Simulation summary

Formula  Space group  Case  Functional  Calculated lowest direct bandgap [eV]  lab value
Ti2AlCuO6  R3, rhombohedral  biaxially strained by +2.4% in the (0001) plane  AM05  1.025  -
half-Heusler FeTiTe  -  -  r²SCAN  1.738  -
ZrMgO3  I4/mcm, tetragonal  -  PBE  2.084  -
SnGe2Si3N8  C2/m  -  HSE06@PBE  2.490  -
GeSi2N4  Pm, monoclinic  +3% biaxial (001) strain at constant perpendicular cell length  HSE06@PBE  4.457  -
GeSiO4  C2221  -  PBEsol  4.439  -
Zn3Cd3S5Se  Cm, monoclinic  -  HSE06@PBE  2.308  -
Ga3InO6  R3, rhombohedral  uniaxial strain ∥ [0001]: -0.75%  GLLB-SC  4.367  In0.5Ga1.5O3 (alloy, monoclinic beta-Ga2O3 type (dominant), C2/m): band gap 4.55 eV (film)
rutile TiO2  P42/mnm  -  WC  1.796  smallest direct gap 3.2 eV (rutile)
2H-SiGe  -  -  GW (G0W0@PBE)  1.095  -
zinc-blende AlP  F-43m  +1.5% biaxial strain in the (001) plane  GW (G0W0@PBEsol)  3.733  unstrained AlP (zincblende, F-43m): smallest direct gap 3.63 eV (at zone centre, extrapolated to 0 K)
TiZrCa2O6  P4/mmm, tetragonal  -  HSE06  4.087  -